Computed values

Task: estimate the HSE06 hybrid DFT result for HfCrC [P3m1, No. 156].
Answer: minimum optical phonon frequency ω_min at the Γ point (imaginary modes negative) 180.8 cm-1

Q: What does DFT (PBEsol) give for Sc2InY2N5 [C2/m, No. 12]?
A: The m_h* (harmonic average over directions) is 0.549 m0, the Voigt–Reuss–Hill shear modulus is 118.3 GPa, the E_VRH is 291.4 GPa, the ν (Hill average) is 0.232 and the polycrystalline longitudinal sound velocity is 7.576 km s⁻¹.

Task: estimate the HSE06+D3(BJ) result for As4Se3SCl4 [Cm].
Answer: formation energy from the elements -0.4 eV per atom

Q: What does DFT (PBEsol) give for KNa2CuO2 [I4mm, No. 107]?
A: The lattice parameter a is 4.379 Å, the lattice constant c is 10.54 Å, the D_calc is 2.968 g/cm^3 and the average nearest-neighbor distance is 2.111 Å.

Task: estimate the DFT (PBEsol) result for LaAuGa2 [R-3m].
Answer: electronic density of states near the Fermi level (within about 0.2 eV) 0.486 states/eV per atom and Fermi-surface average of v_F 5.345 10⁵ m/s

Q: What does DFT (PBEsol) give for AuCu3 [I4/mmm]?
A: The in-plane ρ_0 × λ (⊥ c) is 8.383 10⁻¹⁶ Ω m² and the ρλ product along [001] is 7.391 10⁻¹⁶ Ω m².

Q: What does GW (G₀W₀@r2SCAN) give for MgCd5S2Te4 [P3m1] (at 1.5 GPa)?
A: The calculated E_g (direct) is 1.221 eV.

Q: What does r2SCAN meta-GGA give for CdIn4Sb4S [R3m] (remark: without LO-TO splitting)?
A: The highest optical phonon frequency at Γ is 293 cm-1.

Q: What does r2SCAN meta-GGA give for Mg2HfO4 [C2/m, No. 12] ((100) in-plane biaxial strain of -2.25%, no out-of-plane cell relaxation) (remark: without LO-TO splitting)?
A: The highest optical phonon frequency at Γ is 776 cm-1.

Task: estimate the DFT (PBEsol) result for TiIr2 [Cmmm, No. 65].
Answer: electronic density of states near the Fermi level (within about 0.2 eV) 0.593 states/eV per atom, Voigt–Reuss–Hill shear modulus 148.4 GPa, E_VRH 381.1 GPa, ħω_p (directional average) 5.122 eV, (ρλ)_avg over directions 9.993 10⁻¹⁶ Ω m² and ν (Hill average) 0.283

Task: estimate the DFT (PBEsol) result for Re5Ga [Cmmm] (+3% biaxial strain in the (100) plane, other dimensions held).
Answer: electronic density of states near the Fermi level (within about 0.2 eV) 1.069 states/eV per atom, strain energy E_s 52.08 meV per atom and mean in-plane normal stress in the tension-positive convention 17.53 GPa

Task: estimate the DFT (PBEsol) result for LaAlSeS [Pm, No. 6] ((001) biaxial strain, ε = -1.6%).
Answer: V/N 22 Å³/atom

Task: estimate the AM05 result for Mn6SSe2Te3 [Pm] (on the lattice of Mg6SSe2Te3).
Answer: magnetization M 2.5 Bohr magnetons per atom

Q: What does DFT (PBEsol) give for Rb2NaGaI4 [P2/m, No. 10]?
A: The minimum optical phonon frequency ω_min at the Γ point (imaginary modes negative) is 25.86 cm-1, the ⟨ε_∞⟩ is 3.829 and the long-wavelength refractive index n_∞ averaged over polarisation directions is 1.957.

Q: What does r2SCAN meta-GGA give for Li2PbSnCl6 [R3, No. 146]?
A: The m_h* (harmonic average over directions) is 3.969 m0.

Task: estimate the r2SCAN meta-GGA result for Sc2HfAg [P4/mmm, No. 123].
Answer: phonon-limited basal-plane resistivity at 300 K 34.37 μΩ·cm, ρ_ph(300 K) along c 62.73 μΩ·cm, dimensionless electron–phonon coupling λ_el-ph 0.537 and electron mean free path λ (300 K) 3.673 nm

Q: What does HSE06 hybrid DFT give for NbNi4 [I4/m, No. 87]?
A: The minimum optical phonon frequency ω_min at the Γ point (imaginary modes negative) is 177.1 cm-1.

Task: estimate the r2SCAN meta-GGA result for Ba4BiTe2Br [I4/mmm, No. 139].
Answer: m_h* (harmonic average over directions) 0.372 m0

Task: estimate the PET-OMat-S+D3(BJ) (machine-learned potential) result for GeSi4C5 [R3m, No. 160].
Answer: bulk elastic modulus 211 GPa

Task: estimate the HSE06+D3(BJ) result for W3MoS7O [Pm] (remark: doubtful).
Answer: m_e* 0.53 m0

Q: What does DFT (PBEsol) give for Ga3AlN3As [Pm, No. 6]?
A: The mean radius of the first coordination shell around the gallium site is 1.986 Å.

Q: What does HSE06 hybrid DFT give for AlHfZn [I4mm, No. 107]?
A: The minimum optical phonon frequency ω_min at the Γ point (imaginary modes negative) is 125.1 cm-1.

Task: estimate the DFT (PBEsol) result for Mg4GeSe5 [I4/m, No. 87] ((001) in-plane biaxial strain of +1.5%, no out-of-plane cell relaxation).
Answer: minimum optical phonon frequency ω_min at the Γ point (imaginary modes negative) 63.85 cm-1, ⟨ε_∞⟩ 11.03 and long-wavelength refractive index n_∞ averaged over polarisation directions 3.322

When unstrained Ta2O5 (Pmmm) is measured, the volume is 12.73 Å³/atom (diffraction).
Task: estimate the AM05 result for Ta2O5 [C2/m, No. 12] ((100) biaxial strain, ε = +2%).
Answer: V/N 19 Å³/atom

Q: What does DFT (PBEsol) give for La5YAu4Ag2 [I4mm, No. 107]?
A: The electronic density of states near the Fermi level (within about 0.4 eV) is 0.931 states/eV per atom, the Voigt–Reuss–Hill shear modulus is 19.37 GPa, the E_VRH is 53.26 GPa, the single-crystal elastic constant C11 is 101.4 GPa, the single-crystal elastic constant C12 is 52.26 GPa and the single-crystal elastic constant C13 is 61.10 GPa.

Measurements on FeTe (P63/mmc) find a volume of 17.67 Å³/atom (diffraction).
Q: What does PET-OMat-S (machine-learned potential) give for FeTe [P6_3/mmc, No. 194]?
A: The V/N is 19 Å³/atom.

Task: estimate the r2SCAN+SOC result for Mg3HgS3Se [Cm].
Answer: V/N 24 Å³/atom

Q: What does HSE06 hybrid DFT give for CsGeSbBr6 [P312]?
A: The calculated E_g (direct) is 3.523 eV.

Task: estimate the DFT-LDA result for GeS2O8 [C2/m, No. 12].
Answer: m_h* (harmonic average over directions) 4.259 m0

Q: What does HSE06 hybrid DFT give for Ta3WMo2 [P4/mmm] (remark: without LO-TO splitting)?
A: The highest optical phonon frequency at Γ is 233 cm-1.

Task: estimate the DFT (PBEsol) result for Ga3Al2AsP4 [Imm2, No. 44].
Answer: bulk elastic modulus 82 GPa

Q: What does HSE06 hybrid DFT give for HfZr2Pt3Ni3Zn3 [Imm2, No. 44]?
A: The formation energy from the elements is -0.7 eV per atom.